Simulation summary

compound, space group, system, theory, average volume per atom [Å³/atom], experiment
TiVO4, No. 36, -, r2SCAN+rVV10, 11.6, -
RbKNaAs, No. 216, -, r2SCAN, 29.9, -
CsHfO2F, No. 123, -, HSE06, 15.5, -
Sc(HF2)F2, R3, -, r2SCAN, 17.8, -
NaCaCrF6, No. 182, -, r2SCAN+U, 13.5, -
LaB3O6, No. 9, non-spin-polarized, PBE, 9.7, LaB3O6 (C2/c): volume 10.60 Å³/atom (diffraction)
IrZn, No. 221, -, r2SCAN, 13.5, -
MgThS3, Pnma, -, r2SCAN, 21.5, -
Mg2Ni3O8, No. 12, -, r2SCAN+U, 9.6, -
BeB7, No. 12, -, r2SCAN+rVV10, 7.3, -
EuRhSi, P4/nmm, -, PBE, 20.4, -
HfNiB2, No. 62, -, r2SCAN, 10.1, -